Simulation summary

crystal, symmetry, case, lab value, method, remark, result
Ga3AlLa4O12, "R-3, no. 148", -, -, PBE+D3, -, direction-averaged hole mass m_h (harmonic mean) 1.708 m0
columbite TiO2, -, "(100) face, slab thickness = 4.5 Å", "bulk TiO2 (anatase, I41/amd): smallest direct gap = 3.98 eV (experiment quoted from earlier work)", DFT-PBEsol, -, computed minimum direct band gap 3.142 eV
SnPbSTe, "R3m, no. 160", "Va_Te^×, 28 atoms per supercell, pure elements as reference", -, PET-OMat-S (machine-learned potential), -, formation energy 1.70 eV
Ni3Sn, P63/mmc, "(0001) surface, 4.2 Å film", -, RPBE, -, workfunction 4.47 eV
Sn2Ge6S3Se5, -, isolated sheet, -, DFT-PBE, -, lattice parameter a 3.939 angstrom; length of lattice vector b 8.754 angstrom; average nearest-neighbor distance 2.531 angstrom; vertical height h between the lowest and highest atoms 8.478 angstrom; average bond length from Sn to its 3 closest atoms 2.744 angstrom
Nb4V2C3N3, C2/m, "(100) surface, 4.6 Å film", -, DFT-PBE, -, DOS near E_F (about ±0.2 eV) 0.537 states/eV per atom
IrLaGe3, "I4mm, no. 107", "(100) face, slab thickness = 6.7 Å", -, DFT-PBE, doubtful, DOS near E_F (about ±0.2 eV) 0.363 states/eV per atom
BiSbSeTe2, "R3m, no. 160", "isolated sheet, 1-layer-thick film", -, DFT (LDA), -, computed bandgap energy 0.77 eV
Mo4S3Se4Te, "Pm, no. 6", "Va_Se^× (site 1 of 4), simulation box of 24 atoms", -, r2SCAN+D3(BJ), -, average outward displacement of the defect's nearest neighbors -0.042 angstrom; largest displacement of a host atom 0.101 angstrom
β-Sn3N4, "P63/m, no. 176", "(0001) face, slab thickness = 5.2 Å", -, DFT-PBEsol, -, electron affinity (EA) 5.62 eV
pyrite-type ZnSe2, "Pa-3, no. 205", "(110) face, slab thickness = 8.8 Å", -, DFT-PBEsol, -, computed minimum direct band gap 0.934 eV
beta-Ga2O3, "C2/m, no. 12", "(100) face, slab thickness = 12.1 Å", "electron affinity = 4 eV (single crystal, (100) face, photoemission spectroscopy)", HSE06@PBE, -, electron affinity (EA) 4.74 eV
WHfN2, "P-6m2, no. 187", "(11-20) face, slab thickness = 4.4 Å", -, DFT-PBE, -, average nearest-neighbor distance 2.049 angstrom; film thickness measured between the outermost atomic centers 2.978 angstrom; minimum distance between any two atoms 2.012 angstrom
SnHfS2Se2, "P3m1, no. 156", "substitutional vanadium impurity at the Sn site, substituted fraction x = 1/4", -, PBE+D3(BJ), -, lattice parameter a 3.687 angstrom; unit cell dimension c 11.71 angstrom; avg. dopant–NN distance (6 neighbors) 2.474 angstrom; relative change in volume per atom -2.217 %
Mo4SSeTe6, "Pm, no. 6", -, -, PET-MAD-S 1.6 (machine-learned potential), doubtful: it includes the strain energy of another functional's geometry, E_f -0.36 eV atom⁻¹
RuRh3Ni2, C2/m, -, -, DFT-PBEsol, -, average bond length from Rh to its 12 closest atoms 2.613 angstrom
ordered In0.5Ga0.5P, "P3m1, no. 156", "Pb_In (site 3 of 3), substituted fraction x = 1/9", -, optB86b-vdW, doubtful: it includes the strain energy of another functional's geometry, energy of substitution 1.54 eV
ordered Sn0.5Si0.5O2, "P21, no. 4", -, -, HSE06@PBE, -, computed largest energy gap near the Fermi level 4.252 eV; computed E_gap (HOMO-LUMO) 4.252 eV
ZrN, "P63/mmc, no. 194", -, -, WC, -, DOS near E_F (about ±0.2 eV) 0.272 states/eV per atom
chalcostibite CuSbS2, Pnma, "(100) surface, 9.0 Å film", -, r2SCAN+rVV10, -, surface energy per unit area 0.61 J/m2
rhombohedral Sb, R-3m, "(0001) surface, 7.4 Å film", -, PBE+D4, doubtful: it includes the strain energy of another functional's geometry, surface energy per unit area 0.39 J/m2
Nb2S5, "C2, no. 5", "(100) face, slab thickness = 7.8 Å", -, DFT-PBE, -, average nearest-neighbor distance 2.281 angstrom; film thickness measured between the outermost atomic centers 6.373 angstrom; minimum distance between any two atoms 2.144 angstrom
Fe4Co3Ni, P4/mmm, -, -, EAM (force field), -, isotropic shear modulus μ (Hill approximation) 61.31 GPa; VRH Young's modulus 164.3 GPa; c11 198.6 GPa; c12 157.6 GPa; c13 157.7 GPa; c33 198.6 GPa
ordered TiGe0.25Si1.75, "C2, no. 5", -, -, DFT-r2SCAN, -, DOS near E_F (about ±0.4 eV) 0.337 states/eV per atom
MnCo, Pm-3m, "(110) surface, 6.0 Å film", -, optB86b-vdW, -, magnetic moment per atom 1.94 μ_B/atom
AlGaO3, "R3c, no. 161", -, "AlGaO3 (alloy, R-3c): band gap = 6.45 eV (film, XPS energy-loss onset)", DFT-r2SCAN, -, computed bandgap energy 4.69 eV
BeZnSTe, Cm, -, -, PET-OMat-S (machine-learned potential), -, "isotropic shear modulus μ (Hill approximation) 36.42 GPa; VRH Young's modulus 90.87 GPa; Hill-averaged Poisson ratio 0.247; speed of sound (longitudinal, polycrystalline) 4.861 km/s; shear sound speed (polycrystalline) 2.816 km/s; Debye temperature from elastic constants 336.4 K"
B1 AlN, -, "(110) face, slab thickness = 7.2 Å", "AlN (wurtzite, P63mc): electron affinity = 1.9 eV (298 K)", HSEsol, -, electron affinity (EA) 3.42 eV
rhombohedral FeBiO3, -, "Va_Bi^×, simulation box of 30 atoms", -, DFT-PBEsol, -, average outward displacement of the defect's nearest neighbors 0.255 angstrom; largest displacement of a host atom 0.307 angstrom
Nb3B4, "Immm, no. 71", "(001) biaxial strain, ε_∥ = -2%", -, DFT-r2SCAN, -, DOS near E_F (about ±0.4 eV) 0.276 states/eV per atom
CaGaGeH, P3m1, "(11-20) surface, 6.2 Å film", -, revPBE, doubtful: it includes the strain energy of another functional's geometry, surface energy per unit area 0.63 J/m2
Cu2Zn, I4/mmm, "(100) surface, 5.3 Å film", -, DFT-PBEsol, -, DOS near E_F (about ±0.2 eV) 0.322 states/eV per atom